First-principles data

## monoclinic ordered Ca2ZnSb0.5As0.5Bi [Cm, No. 8]
AM05 results
remark: doubtful: the gap is so narrow that the bands may be inverted
hole effective mass (harmonic mean over directions): 0.115 m_0

## AgAuCl4 [C2/c]
LDA results
volume per atom: 21.6 Å³ per atom
experiment: volume 24.88 Å³/atom (diffraction)

## tetragonal Ir5Ni [P4/mmm, No. 123]
PBEsol results
volume per atom: 13.5 Å³ per atom

## rhombohedral Pb7Si [R3m, No. 160]
r2SCAN+SOC results
density of states within about 0.2 eV of the Fermi energy: 0.161 states/eV per atom

## tetragonal FeCoSi2 [P4/mmm, No. 123]
r²SCAN results
volume per atom: 10.3 Å³ per atom

## trigonal Sn2As2Te5 [P-3m1, No. 164]
LDA results
remark: doubtful
softest optical mode frequency at q = 0 (negative if unstable): 26.96 1/cm

## rhombohedral In3Al2N3P2 [R3m, No. 160]
r²SCAN results
volume per atom: 17.1 Å³ per atom

## hexagonal Zn4InGaO7 [P63/mmc, No. 194], biaxially strained by +1.2% in the (0001) plane
MACE-MPA-0 (machine-learned potential) results
energy difference ΔE with respect to the unstrained lattice: 2.510 meV per atom
average in-plane stress (σ_xx + σ_yy)/2 (tensile > 0): 2.655 GPa

## rhombohedral B3AlPSb3 [R3m, No. 160]
r²SCAN results
E_form: 0.31 eV/atom

## trigonal KRhTe2 [P-3m1, No. 164]
B3LYP results
computed E_g^dir: 2.051 eV

## monoclinic BiSbSeTe2 [P2/m, No. 10], -1.5% uniaxial strain parallel to [010]
HSE06+D3(BJ) results
computed E_g^dir: 0.215 eV
energy difference ΔE with respect to the unstrained lattice: 1.404 meV per atom
uniaxial normal stress (compression negative): -1.021 GPa

## monoclinic In4GeO8 [C2/m, No. 12]
r2SCAN+rVV10 results
remark: doubtful
hole effective mass (harmonic mean over directions): 5.633 m_0

## trigonal HfZr2C3 [P3m1, No. 156], biaxially strained by +0.8% in the (0001) plane
PBEsol results
computed E_g^dir: 0.387 eV

## hexagonal ScTi5 [P-62m, No. 189], using the ScHf5 cell parameters
LAK results
density of states within about 0.2 eV of the Fermi energy: 1.230 states/eV per atom

## cubic SrGeCl6 [Fm-3m, No. 225]
HSE06 results
computed band gap: 3.00 eV

## trigonal Ba2SnS3 [P-3m1, No. 164]
PBEsol results
hole effective mass (harmonic mean over directions): 1.562 m_0
Voigt–Reuss–Hill shear modulus: 25.36 GPa
E_VRH: 65.25 GPa
single-crystal elastic constant C11: 81.83 GPa
single-crystal elastic constant C12: 29.07 GPa